Computed values

crystal	space group	measured	functional	volume [Å³ per atom]
full-Heusler Ru2TiGe	-	-	r2SCAN	13.8
Cs4Ni3O7	C2, No. 5	-	r2SCAN+U	20.1
SrLuCuSe3	Cmcm, No. 63	-	r2SCAN+rVV10	23.3
V3Cr	Fm-3m, No. 225	-	PBE	12.9
RbMnF4	P4/mbm, No. 127	RbMnF4 (P21/c): volume = 15.33 Å³/atom (293 K, diffraction)	r2SCAN+U	16.3
CsHgI3	P4332, No. 212	-	PBE	105.4
YMnFeO4	P21/m, No. 11	-	r2SCAN	12.7
CsPdPb	F-43m	-	r2SCAN	38.9
Ni3MnCl8	R-3m, No. 166	-	r2SCAN+U	21.3
TlPb2SbTe4	R-3m	-	r2SCAN	35.0
RuTcI6	R3, No. 146	-	r2SCAN+rVV10	33.3
RuV2O6	P21, No. 4	-	r2SCAN	10.0